Simulation summary

| Crystal | Space group | Case | measured | Method | Remark | Result |
|---|---|---|---|---|---|---|
| Rb2CaSe2O8 | R-3m | -0.75% biaxial strain in the (0001) plane | - | HSE06+BSE | - | binding energy of the first direct exciton 1.762 eV; refractive index n at 589 nm with electron-hole interaction 1.748 |
| AuCu$_4$In$_3$Ni$_4$ | P3m1, no. 156 | at 3 gigapascals | - | HSE06 | - | DOS within ~0.4 eV of E$_F$ 0.323 states/eV per atom |
| O$_6$Ta$_2$V | P4$_2$/mnm, no. 136 | (100) in-plane biaxial strain of +2% | - | r2SCANh | not the ground state | largest local magnetic moment (spin contribution) 2.541 μB |
| CdGeRb$_2$Se$_4$ | C2, no. 5 | - | - | PBEsol | - | total energy with respect to the I$\bar{4}$ configuration with 100% unlike-atom pairs 39.77 meV/atom |
| Cl$_4$FIn$_2$Ti | P4/mmm, no. 123 | - | - | SevenNet-l3i5 (machine-learned potential) | - | K$_0$ 19 GPa |
| GaLi$_2$Rh | F$\bar{4}$3m, no. 216 | (001) in-plane biaxial strain of -2.4% | - | HSE12s | doubtful | E$_{strain}$ 1.591 meV/atom |
| C$_5$Si$_2$Ti$_2$V | P3m1, no. 156 | using the NbTi$_2$Si$_2$C$_5$ cell parameters | - | r2SCAN | - | K$_0$ 156 GPa |
| ordered SnS$_{1.5}$Se$_{0.5}$ | P$\bar{1}$, no. 2 | - | - | r2SCAN+D3(BJ) | - | distance from selenium to the furthest atom in its first coordination sphere 2.686 angstrom |
| ordered Mg$_{0.5}$Zn$_{0.5}$S | Pm, no. 6 | - | - | HSEsol | doubtful: it includes the strain energy of another functional's geometry | relative energy vs. Cm ordering 3.144 meV/atom |
| C2H5PO2 | P1 | at 4 GPa | - | HSE06+D3(BJ) | - | calculated smallest valence-to-conduction band gap at the same k-point 6.316 eV |
| 1T-niobium diselenide | - | +2.4% uniaxial deformation along [11$\bar{2}$0] | unstrained NbSe2 (P-6m2): volume = 22.24 Å³/atom (diffraction) | r2SCAN+rVV10 | - | average volume per atom 22 Å^3/atom |
| Ba$_3$Sn$_5$ | Cmcm, no. 63 | (001) in-plane biaxial strain of +3% | - | PBEsol+D3 | - | calculated energy gap 0.0 eV |
| CoN | F-43m | +2% biaxial strain in the (110) plane, other dimensions held | - | rSCAN | - | DOS within ~0.2 eV of E$_F$ 0.752 states/eV per atom; average Fermi velocity 4.802 10⁵ m/s |
| Na2NiO2 | Immm | -1.5% biaxial strain in the (100) plane, other dimensions held | - | PBEsol | - | directional harmonic mean hole mass ⟨1/m$_h$*⟩⁻¹ 3.431 mₑ; E$_{strain}$ 3.466 meV/atom; avg. in-plane stress (+ = tension) -2.878 GPa |
| VMoCu14 | Imm2 | - | - | SOGGA | doubtful: it includes the strain energy of another functional's geometry | formation energy 0.2 eV/atom |
| Pb$_2$S$_3$TeZn$_2$ | Amm2, no. 38 | - | - | HSE06 | - | average volume per atom 28 Å^3/atom |